PBE+U predicts that orthorhombic Co2TbNdO6 [Pmc21, No. 26] has a formation enthalpy of -2.60 eV atom⁻¹.
DFT (r2SCAN) predicts that tetragonal perovskite barium titanium oxide ((110)-plane biaxial strain: +0.8%) (remark: doubtful) has a c-axis length of 4.115 Å, a minimum first-shell distance around O of 1.836 Å and a d_max from O to its first coordination shell of 2.279 Å. In experiments on unstrained BaTiO3 (ferroelectric tetragonal perovskite, P4mm), a = 3.992, c = 4.036 Å (300 K).
hybrid DFT (HSE06) gives orthorhombic NbCu3Se2S2 [Cmm2, No. 35] a calculated smallest valence-to-conduction band gap at the same k-point of 2.886 eV.
AM05 predicts that monoclinic CSi7 [Cm, No. 8] has an average DOS within approximately ±0.2 eV of the Fermi level of 0.102 states/eV per atom.
PET-MAD-S 1.6+D3(BJ) (machine-learned potential) gives orthorhombic ordered In0.8Ga0.2As [Imm2, No. 44] (sheared by +0.75% between the [010] and [100] axes) an E(ε) − E(0) of 0.093 meV/atom and a shear stress of 0.134 GPa.
DFT (LDA) gives rhombohedral ZnHgSeTe [R3m, No. 160] an average volume per atom of 27.6 A^3/atom.
DFT (r2SCAN) predicts that monoclinic SnBaS2 [P21/c, No. 14] has an a of 6.140 Å, a lattice constant b of 12.32 Å, a c-axis length of 6.312 Å, a density of 4.481 g/cc, an average distance from each atom to its closest neighbor of 2.710 Å and an angle between the a and c axes of the conventional cell of 96.29 °. When SnBaS2 (P21/c) is measured, a = 6.092, b = 12.162, c = 6.246 Å (monoclinic, P21/c setting, powder XRD, on the paper's own axes) and the density is 4.6298 g/cm³ (monoclinic, from X-ray cell).
DFT-PBE gives trigonal Re2CaBaH18 [P-3m1, No. 164] (+3.6% axial strain along [0001] at fixed cross-section) an average distance from each atom to its closest neighbor of 1.789 Å, a minimum first-shell distance around H of 1.675 Å and a d_max from H to its first coordination shell of 2.118 Å.
r2SCAN+rVV10 gives rock-salt vanadium mononitride a calculated E_gap of 0.00 eV. In the lab, it shows a band gap of 0 eV (NaCl type, a metal, no gap).
EAM (force field) predicts that monoclinic FeAu3 [C2/m, No. 12] has a frequency of the lowest Γ-point optical mode (negative values denote imaginary frequencies) of 62.49 cm⁻¹.
DFT-PBEsol gives HfVS4 [P-4m2] an average DOS within approximately ±0.2 eV of the Fermi level of 0.532 states/eV per atom, an electron spin polarization in an energy window around EF of 87.25 % and a max. atomic spin moment ms of 1.242 μ_B.
DFT-PBEsol predicts that FeCoNi [P3m1] (+1.5% uniaxial strain along [0001]) has an average DOS within approximately ±0.2 eV of the Fermi level of 1.229 states/eV per atom, an average Fermi velocity of 2.498 10⁵ m/s, an electron spin polarization in an energy window around EF of -61.66 %, a max. atomic spin moment ms of 2.358 μ_B, an E(ε) − E(0) of 2.195 meV/atom and a uniaxial normal stress (compression negative) of 5.062 GPa.
SevenNet-l3i5 (machine-learned potential) predicts that rhombohedral zinc metasilicate (ZnSiO3) [R32, No. 155] has an elastic stiffness c44 of 75.37 GPa, a ν (Hill average) of 0.343, a longitudinal sound velocity vl (polycrystalline) of 7.627 km/s, a transverse wave speed cT in a polycrystalline solid of 3.727 km/s and a Debye temperature derived from elastic moduli of 594.5 K.
DFT-PBEsol gives rhombohedral Al2GaScO6 [R3, No. 146] (R3 configuration, 100% heteroatomic pairs) an a of 4.979 Å, a c-axis length of 13.24 Å, a density of 4.637 g/cc and an average distance from each atom to its closest neighbor of 1.899 Å.
DFT (r2SCAN) predicts that orthorhombic Zn2Hg2CdS5 [Imm2, No. 44] ((010)-plane biaxial strain: +0.75%) has a mh* (harmonic average over directions) of 0.306 m_e, an E(ε) − E(0) of 0.712 meV/atom and an avg. in-plane stress (+ = tension) of 0.739 GPa.
SevenNet-0 (machine-learned potential) gives rhombohedral Au4Ru [R-3m, No. 166] a frequency of the lowest Γ-point optical mode (negative values denote imaginary frequencies) of 20.00 cm⁻¹.
PBE+D3(BJ) gives rhombohedral GaAgSeTe [R3m, No. 160] a density of 6.440 g/cc, an average distance from each atom to its closest neighbor of 2.570 Å, an a of 3.671 Å, a c-axis length of 25.47 Å and an average distance from the Ag site to its 4 nearest neighbors of 2.734 Å.
HSE06@PBE gives monoclinic Al6GaInN8 [Pm, No. 6] a calculated smallest valence-to-conduction band gap at the same k-point of 3.752 eV.
PET-MAD-S 1.6 (machine-learned potential) predicts that hexagonal RuHfP ((11-20)-plane biaxial strain: -2%) has an E(ε) − E(0) of 12.95 meV/atom and an avg. in-plane stress (+ = tension) of -7.118 GPa.
PET-OMat-S (machine-learned potential) predicts that trigonal Al2GaInP4 [P3m1, No. 156] ((0001)-plane biaxial strain: +3%) has a frequency of the lowest Γ-point optical mode (negative values denote imaginary frequencies) of 56.72 cm⁻¹.
DFT-PBEsol predicts that PbCdS2 [R-3m] (on the lattice of PbHgS2) has an average distance from each atom to its closest neighbor of 2.794 Å and an average distance from the Cd site to its 6 nearest neighbors of 2.745 Å.
AM05 gives orthorhombic SiZr2TiO8 [Pmm2, No. 25] a calculated E_gap of 2.33 eV.
PBE+D3(BJ) gives hexagonal indium(II) sulfide (InS) [P63mc, No. 186] an average volume per atom of 26.3 A^3/atom. Experiment gives InS (Pnnm) a volume of 23.29 Å³/atom (diffraction).
DFT-PBEsol gives monoclinic Cd3Ni3Se4 [Pm, No. 6] an average volume per atom of 19.4 A^3/atom.
rev-vdW-DF2 gives a sheet of GeSb2Se4 (+0.75% biaxial strain in its plane) an E(ε) − E(0) of 0.796 meV/atom and an avg. in-plane σ2D (tension > 0) of 0.830 N/m.
DFT-PBEsol predicts that orthorhombic copper sulphate (CuSO4) [Pnma, No. 62] has an average volume per atom of 11.3 A^3/atom. Experiment gives it a volume of 11.30 Å³/atom (diffraction).
DFT (r2SCAN) gives Hg4SeSTe2 [P4/mmm] a calculated E_gap of 0.00 eV.
DFT-PBE gives orthorhombic NbZrHfN3 [Imm2, No. 44] ((001)-plane biaxial strain: +1.6%) an average volume per atom of 11.7 A^3/atom.
DFT (r2SCAN) gives hexagonal Zr4C3Si [P63/mmc, No. 194] (remark: doubtful) an average DOS within approximately ±0.4 eV of the Fermi level of 0.203 states/eV per atom.
PBE+SOC predicts that ZrNb5 [P2/m] has an average DOS within approximately ±0.2 eV of the Fermi level of 1.501 states/eV per atom.
DFT-PBEsol predicts that tetragonal CCOC (Ca2CuO2Cl2) [I4/mmm, No. 139] ((001)-plane biaxial strain: -2.4%) has an out-of-plane strain ε⊥ for the (001) orientation of 4.133 %.
DFT-PBE predicts that rhombohedral TaZrC2 [R-3m, No. 166] has an average DOS within approximately ±0.2 eV of the Fermi level of 0.278 states/eV per atom and an average Fermi velocity of 7.394 10⁵ m/s.